DFT results

Within LDA, zincite (ZnO) (+2.4% biaxial (10-10) strain at constant perpendicular cell length) (remark: without LO-TO splitting) is found to have a highest optical phonon frequency at Γ of 515 cm-1. Experiment gives ZnO (P63mc) a highest zone-centre phonon of 552 cm⁻¹ (the silent B1 mode, at 10 K, by inelastic neutron scattering, on a single crystal).
La2Co4Sb3As in Amm2, #38 was studied in GGA-PBEsol, where its electronic DOS in a window of about ±0.2 eV centered on the Fermi energy equals 0.619 states/eV per atom, its spin polarization around the Fermi energy equals -30.83 % and its largest local magnetic moment (spin contribution) equals 0.809 Bohr magnetons.
Within GGA-PBEsol, WCoIr in Imm2 is found to have a volume of 13.3 Å^3/atom.
TaNb2C3 in P-62c, #190 was studied in r²SCAN, where its volume equals 12.2 Å^3/atom.